Bi12SiO20 in #197, at the r²SCAN equilibrium geometry
functional: B3LYP
theoretical minimum direct band gap: 4.35 eV

Tl3CuNb2Se12 in P21/c, on the r2SCAN+rVV10 structure
functional: r²SCANh
theoretical minimum direct band gap: 1.71 eV

marcasite-type OsSb2
functional: GGA-PBE
theoretical minimum direct band gap: 0.76 eV

Cd2SiO4 in #70
functional: BLYP
theoretical minimum direct band gap: 1.53 eV

chalcopyrite CuGaS2, at the r²SCAN equilibrium geometry
functional: HSE06 with spin-orbit coupling
theoretical minimum direct band gap: 2.14 eV
measured: band gap 2.35 eV (powder, 295 K, diffuse reflectance)

magnesium niobium oxide MgNb2O6 in #60
functional: GGA-PBE
theoretical minimum direct band gap: 3.64 eV
measured: optical gap 4.2 eV (single crystal, 15 K, optical absorption edge)

SbSBr in #62, cell and ions relaxed in r2SCAN+rVV10
functional: HSE
theoretical minimum direct band gap: 2.57 eV
measured: band gap 2.22 eV (SbSI type)

skutterudite CeRu4P12
functional: GGA-PBE
theoretical minimum direct band gap: 0.17 eV
measured: band gap 0.08 eV (filled skutterudite, NMR)

barium gallium tin selenide Ba4Ga4SnSe12 in #114
functional: vdW-DF2
theoretical minimum direct band gap: 0.90 eV
measured: band gap 2.16 eV (tetragonal)

Li2In2GeSe6 in #9
functional: HSE
theoretical minimum direct band gap: 2.20 eV
measured: band gap 2.3 eV (powder)

chromium fluoride CrF3 in #167
functional: PBE0
theoretical minimum direct band gap: 6.02 eV

jalpaite Ag3CuS2, at the r²SCAN equilibrium geometry
functional: HISS
theoretical minimum direct band gap: 1.38 eV
measured: band gap 1.05 eV (room-temperature tetragonal, powder, 300 K, diffuse reflectance)

Li2WO4-I
functional: HSE06+D3
theoretical minimum direct band gap: 6.93 eV

NaBrO3 in #198
functional: r²SCAN0
theoretical minimum direct band gap: 7.68 eV

Tl2BiP2S7 in C2/c
functional: r²SCAN0
theoretical minimum direct band gap: 3.90 eV

NZP-type RbTi2(PO4)3
functional: PBE0
theoretical minimum direct band gap: 5.27 eV